Task: estimate the DFT (PBE) result for the sodium copper fluoride Na2CuF4 (P21/c, #14).
Answer: magnetic moment per atom 0.14 μB/atom

Task: estimate the r2SCAN meta-GGA result for ordered Hg0.25Zn0.75S0.5Se0.5 (Cm, #8).
Answer: length of lattice vector a 27.04 Å, b 3.972 Å, c lattice constant 6.968 Å, calculated density 5.678 g/cm³, average nearest-neighbour interatomic distance 2.397 Å and conventional-cell β 104.7 °

Q: What does DFT (PBE) give for ordered Zr0.375Ti0.625Si (Pmm2, #25) (at 4 GPa)?
A: The mean atomic volume is 15.6 Å3/atom.

Q: What does HSE06 hybrid DFT give for SnGe4Si (P21, #4)?
A: The theoretical direct band gap is 0.550 eV.

Q: What does DFT (PBEsol) give for Fe5Co4Pd (P4/m)?
A: The magnetic moment per atom is 2.11 μB/atom.

Task: estimate the rSCAN result for the lithium calcium indium oxide LiCa2InO4 (P4/mmm, #123).
Answer: D(E) averaged from about 0.2 eV below to about 0.2 eV above E_F 0.092 states/eV per atom

Q: What does rev-vdW-DF2 give for CdGeS2 (I4/mcm, #140) (+1.2% biaxial strain in the (001) plane)?
A: The length of lattice vector a is 8.509 Å, the c lattice constant is 5.860 Å, the calculated density is 3.901 g/cm³, the average nearest-neighbour interatomic distance is 2.447 Å, the minimum distance from Ge to its nearest neighbors is 2.286 Å and the distance from Ge to its farthest first-shell neighbor is 2.286 Å.

Q: What does DFT-LDA give for Zn5SeTe4 (Imm2)?
A: The mean atomic volume is 26.5 Å3/atom.

Q: What does PBE0@PBE give for the aluminum zirconium oxide Al2ZrO5 (Cmcm, #63)?
A: The theoretical direct band gap is 7.680 eV.

Task: estimate the MACE-MPA-0 (machine-learned potential) result for intermetallic Zr5Sn3 (P63/mcm, #193).
Answer: heat of formation -0.57 eV atom⁻¹
Experimentally, Zr5Sn3 (P63/mcm) has a formation enthalpy of -569.6 kJ/mol (direct synthesis calorimetry).

Q: What does MACE-MPA-0 (machine-learned potential) give for Cs2Zn3N2O (P6/mmm, #191)?
A: The mean atomic volume is 29.3 Å3/atom.

Task: estimate the PET-MAD-S 1.6 (machine-learned potential) result for the cesium sodium iodide Cs2NaI3 (P-3m1, #164).
Answer: minimum optical phonon frequency ω_min at the Γ point (imaginary modes negative) 34.97 cm⁻¹

Q: What does r2SCAN meta-GGA give for ordered SrHf0.5Zr0.5O3 (Fm-3m, #225)?
A: The average electron effective mass is 0.51 m_e.

Q: What does PET-OMat-S (machine-learned potential) give for the vanadium cobalt silicide VCoSi (P-62m, #189)?
A: The heat of formation is -0.54 eV atom⁻¹.

Task: estimate the rev-vdW-DF2 result for Sn2Si4C3Ge3 (P3m1).
Answer: length of lattice vector a 3.386 Å, c lattice constant 21.13 Å, calculated density 4.777 g/cm³, average nearest-neighbour interatomic distance 2.166 Å, minimum distance from Ge to its nearest neighbors 2.288 Å and distance from Ge to its farthest first-shell neighbor 2.444 Å

Q: What does SCAN give for ordered Ga0.75Al0.25 (P4/mmm, #123) (remark: doubtful)?
A: The ⟨v_F⟩ is 13.07 10⁵ m/s.

Task: estimate the DFT (PBE) result for the vanadium chromium aluminum oxide VCr2AlO6 (R3, #146) (-2% biaxial strain in the (0001) plane) (remark: not the ground state).
Answer: mean atomic volume 9.5 Å3/atom

Q: What does DFT (PBEsol) give for intermetallic FeCo6 (R-3m, #166) (+1.5% biaxial strain in the (0001) plane)?
A: The D(E) averaged from about 0.2 eV below to about 0.2 eV above E_F is 1.109 states/eV per atom, the spin polarisation of the electronic states near the Fermi level is -65.56 %, the largest atomic spin magnetic moment is 2.412 μ_B, the strain-induced change in total energy is 6.437 meV per atom and the average in-plane stress (tensile positive) is 6.453 GPa.

Q: What does LDA+U give for the strontium lead titanium oxide SrPbTi2O6 (Imm2, #44)?
A: The theoretical energy band gap is 2.60 eV.
In experiments on Pb0.5Sr0.5TiO3 (alloy), the optical gap is 3.55 eV (film).

Q: What does PET-OMAD-S (machine-learned potential) give for the gallium scandium indium nitride GaSc4InN6 (C2/m, #12)?
A: The mean atomic volume is 11.1 Å3/atom.

Task: estimate the DFT-LDA result for Bi2SeTe2 (R-3m, #166).
Answer: heat of formation -0.30 eV atom⁻¹
Experiment gives it a formation enthalpy of -0.232 eV/atom.

Task: estimate the DFT (PBEsol) result for intermetallic GdPd3 (Pm-3m, #221) (+1.6% biaxial strain in the (110) plane).
Answer: ⟨v_F⟩ 4.745 10⁵ m/s, largest atomic spin magnetic moment 6.805 μ_B, strain-induced change in total energy 6.167 meV per atom and average in-plane stress (tensile positive) 3.736 GPa

Q: What does SevenNet-l3i5 (machine-learned potential) give for lead hexachloroplatinate (R-3m, #166) (remark: doubtful: it relaxed to a cell whose proportions differ from the given one's by over 8%)?
A: The bulk modulus K is 15 GPa.

Task: estimate the PBE+D3(BJ) result for V2WMoS8 (P-6m2) (-3% biaxial strain in the (0001) plane, other dimensions held).
Answer: magnetic moment per atom 0.09 μB/atom